At the DFT-r2SCAN level, Al₃AsSb₂ (I4̄m2, tetragonal) (-3.6% (001) biaxial strain) shows a calculated min. direct gap of 1.276 eV.

According to RS-DDH, PbFBr (P4/nmm, tetragonal) has a calculated min. direct gap of 4.069 eV.

Experiment gives unstrained InGaS3 (P61) a band gap of 2.73 eV (imaging spectroscopic ellipsometry). According to PBE0-1/3, InGaS₃ (Cmc2₁, orthorhombic) (ε_[100] = -2%, uniaxial) has a calculated min. direct gap of 4.277 eV.

Experiment gives BeO (P63mc) a band gap of 10.5 eV. At the GW (G₀W₀@HSE06) level, BeO (I4/m) shows a calculated min. direct gap of 9.724 eV.

According to DFT-HSE06, GaAl₃As₃Bi (Pmm2, orthorhombic) has a calculated min. direct gap of 1.122 eV.

According to DFT-HSE06, ordered Zr₀.₅Ti₀.₅SiO₄ (Immm, orthorhombic) has a calculated min. direct gap of 2.891 eV.

According to DFT-r2SCAN, CsKScBiTe₄ (P2/m, monoclinic) has a calculated min. direct gap of 1.795 eV.

At the DD-r2SCANH+SOC level, ordered ZnAl₀.₇₅Ga₀.₂₅AsO (P1, triclinic) shows a calculated min. direct gap of 1.819 eV.

When Y2O3 (Ia-3) at ambient pressure is measured, the band gap is 5.7 eV. At the MS1 level, yttrium(III) oxide (Pbcn, orthorhombic) (pressurized to 15 GPa) shows a calculated min. direct gap of 4.991 eV.

At the DFT-PBEsol level, ordered Mg₀.₁₂₅Cd₀.₈₇₅S₀.₁₂₅Se₀.₈₇₅ (P3m1, trigonal) shows a calculated min. direct gap of 0.674 eV.

According to revPBE0, monoclinic aluminum orthoniobate (+2% (001) biaxial strain) has a calculated min. direct gap of 6.108 eV.

At the CAM-B3LYP level, ordered Mg₀.₄Zn₀.₆S₀.₆Te₀.₄ (R3m, rhombohedral) (ε_[11̄00] = +1%, uniaxial) (remark: doubtful: the k-mesh, or the interpolation on it, may be too coarse) shows a calculated min. direct gap of 4.873 eV.